Calculated properties

MACE-MPA-0 (machine-learned potential) gives Fe2CoNi (space group P4/mmm) a bulk modulus K of 181 GPa. PBE predicts that Nb2Se3 (space group P21/m) has a calculated band gap of 0.00 eV. Measurements on it find a band gap of 0 eV (a metal, no gap). LAK gives ordered Sn0.6Si0.4 (space group R-3m) an electronic DOS in a window of about ±0.4 eV centered on the Fermi energy of 0.037 states/eV per atom. PBEsol predicts that the (010) surface of NaLi2Sc3N3Cl3 (space group Cm) (5.0 Å film) has an average nearest-neighbor distance of 2.069 Å, a distance between the top and bottom atomic planes of the slab of 6.967 Å and a minimum distance between any two atoms of 1.833 Å. PBE gives a neutral Ni vacancy defect (next to 3 Au, 2 Bi, 3 In and 3 Ni) in Ni2AuInBi (space group P3m1) (30 atoms per supercell) an electronic DOS in a window of about ±0.4 eV centered on the Fermi energy of 0.459 states/eV per atom. PBEsol gives In2CO (space group P3m1) a lattice constant a of 3.662 Å, a cell length c of 5.629 Å, a volumetric mass density of 6.545 g/cm3, an average nearest-neighbor distance of 2.184 Å and a mean bond length at the In site for 4-fold coordination of 2.204 Å. PET-OMat-S+D3(BJ) (machine-learned potential) gives a neutral As antisite on the Ga site (site 5 of 5) in ordered GaAs0.8Sb0.2 (space group Cm) (30-atom cell, chemical potentials of the pure elements) a formation energy of 1.80 eV. PBE+D3(BJ) gives a sheet of Al2SeS (space group P-3m1) (1 layer) an average nearest-neighbor distance of 2.385 Å, a vertical distance between the top and bottom atoms of 4.819 Å and a lattice constant a of 3.640 Å. PBE gives chalcopyrite CuGaSe2(110) surface (space group I-42d) (9.8 Å thick) an ionisation energy of 5.13 eV. PBE gives a sheet of InTe (space group R3m) (2 layers) (remark: doubtful) an ionisation energy of 4.99 eV. WC gives a Si-for-C substitution in rock-salt NbC (space group Fm-3m) (12.5% Si substitution) an electronic DOS in a window of about ±0.4 eV centered on the Fermi energy of 0.332 states/eV per atom. SevenNet-0+D3(BJ) (machine-learned potential) gives ilmenite-type LiNbO3(10-11) surface (space group R-3) (17.3 Å thick) a surface energy γ of 0.97 J m-2. PBE predicts that B1 LuN(001) surface (4.7 Å thick) has an ionisation energy of 3.00 eV. LDA gives Sc4As3P (space group Pm-3m) a calculated band gap of 0.00 eV. PBE predicts that MnP-type NiSi(001) surface (space group Pnma) (8.3 Å thick) has an E_vac − E_F of 4.53 eV. As measured, NiSi (Pnma) has a work function of 4.7 eV. HSE03 gives a sheet of As2Se3 (space group C2/m) (1 layer) a calculated smallest valence-to-conduction band gap at the same k-point of 1.252 eV. Experimentally, bulk As2Se3 (phase not stated) has a smallest direct gap of 2.0 eV (single crystal, 300 K, optical absorption).